V2MoO8, freestanding sheet, uniaxial strain of -0.5% parallel to the shortest primitive vector by r2SCAN (remark: doubtful) → electron affinity χ 7.15 eV
In5AlP6 (Pm) by PBE → volume 25.4 Å3/atom
LiZnC12 (P6/mmm), -1.6% equibiaxial strain in (11-20) by MACE-MPA-0 (machine-learned potential) (remark: doubtful: it relaxed to a cell whose proportions differ from the given one's by over 8%) → volume 11.7 Å3/atom
double perovskite Sr2VMoO6 by PBEsol (remark: not the ground state; doubtful) → compression modulus 200 GPa
Ge2BiSbTe5 (R3m) by optB88-vdW → elastic stiffness coefficient c44 9.79 GPa, VRH Poisson's ratio 0.299
Cd3STe2 (P3m1) by PBEsol → mass per unit volume 5.590 g/cm3, mean NN distance 2.667 Å, lattice constant a 4.436 Å, lattice parameter c 10.88 Å, mean bond length between the Cd site and its 4 nearest neighbours 2.723 Å
Hf2NbO6 (P-3m1), +3% equibiaxial strain in (0001) by PBEsol (remark: doubtful: the average over energy may be far from the value at the Fermi level itself, and can even change the other way) → electronic DOS in a window of about ±0.2 eV centered on the Fermi energy 0.706 states/eV per atom
ordered MoSe0.5Te1.5 (P3m1), -1.6% strain applied along the [0001] axis by rev-vdW-DF2 → lattice constant a 3.480 Å, lattice parameter c 13.57 Å, mass per unit volume 7.625 g/cm3, mean NN distance 2.670 Å, smallest first-neighbour distance of selenium 2.568 Å, maximum distance from Se to its first-shell neighbors 2.568 Å
TaVO5 (P2/m), at 5 GPa by PBEsol → direction-averaged hole mass m_h (harmonic mean) 1.990 m_0
ordered Sn0.5Ge0.5Te2 (P-3m1) by LDA → theoretical energy gap 0.00 eV
SbNbSe4 (Cmmm) by PET-OMAD-S (machine-learned potential) → volume 26.2 Å3/atom
ordered Hf0.4Zr0.6C (R-3m), lattice parameters set to Hf2Ta3C5 values by r2SCAN → mean NN distance 2.259 Å, mean bond length between the Zr site and its 6 nearest neighbours 2.273 Å
marcasite-type NiAs2, -1.6% equibiaxial strain in (001) by r2SCAN → maximum distance from As to its first-shell neighbors 2.443 Å, strain component in the direction normal to (001) 1.475 %
Nb2CP (P3m1) by PBE → volume 16.9 Å3/atom
B2 MnPd (Pm-3m), +1.5% biaxial strain in the (001) plane by PBEsol → mass per unit volume 9.527 g/cm3, mean NN distance 2.635 Å, smallest first-neighbour distance of manganese 2.635 Å, maximum distance from Mn to its first-shell neighbors 2.635 Å, strain component in the direction normal to (001) -3.777 %
MgZnSe2 (R3m), at 4.5 GPa by PBE → conduction-band effective mass 0.14 m_0
ordered In0.75Ga0.25Se (Pm), -3.6% strain applied along the [100] axis by PBE+D3(BJ) → maximum distance from Se to its first-shell neighbors 2.654 Å, average strain perpendicular to the loading direction 0.992 %
NiFe2 (Fm-3m) by PBEsol → heat of formation 0.54 eV per atom
S (Pbam), +2% strain applied along the [001] axis by LDA → volume 19.0 Å3/atom; vs measured: unstrained S (Fddd): volume = 25.32 Å³/atom (diffraction)
ordered Ba0.5Sr0.5Hf0.5Zr0.5O3 (P4_2/m) by MACE-MPA-0 (machine-learned potential) → volume 14.7 Å3/atom
NaCuRe2O8 (I-4) by PBEsol → minimum optical phonon frequency ω_min at the Γ point (imaginary modes negative) -38.29 1/cm
In5P2As3 (Imm2) by r2SCAN → volume 27.4 Å3/atom
ordered Ge0.5Sn0.5SSe, freestanding sheet, uniaxial strain of +2.4% parallel to the shortest primitive vector by HSEsol → valence band maximum below the vacuum level 6.74 eV
RuSi2 (Fm-3m) by AM05 (remark: without LO-TO splitting) → highest optical phonon frequency at Γ 280 1/cm
InSe, sheet, +0.75% biaxial strain in its plane by PBE → valence band maximum below the vacuum level 5.91 eV
SnGeSi4 (P3m1), +1.5% strain applied along the [1-100] axis by PBEsol (remark: doubtful: the gap is so narrow that the bands may be crossed or inverted) → theoretical lowest direct bandgap 0.060 eV
ordered W0.5Mo0.5Se2 (P-3m1), +4.5% equibiaxial strain in (0001), other strain components zero by PBE+D3(BJ) → mean NN distance 2.565 Å, smallest first-neighbour distance of tungsten 2.568 Å, maximum distance from W to its first-shell neighbors 2.568 Å
TiMo2NbS8 (P3m1) by r²SCAN+rVV10 → electronic DOS in a window of about ±0.4 eV centered on the Fermi energy 0.279 states/eV per atom
PbCl2 (P-3m1) by GW (G0W0 from PBE) → theoretical energy gap 4.25 eV; vs measured: PbCl2 (orthorhombic, Pnma): band gap = 4.88 eV (298 K)
ordered Na0.5Li0.5VO3 (C2/c), -2% equibiaxial strain in (001) by PBEsol → volume 13.1 Å3/atom; vs measured: unstrained Na0.5Li0.5VO3 (C2/c): volume = 13.27 Å³/atom (diffraction)
WNiSi4 (C2/m) by PET-OMat-S (machine-learned potential) → heat of formation -0.16 eV per atom
BaSrAl7Ge (P4mm), +1% equibiaxial strain in (001) by PET-OMat-S (machine-learned potential) → volume 23.2 Å3/atom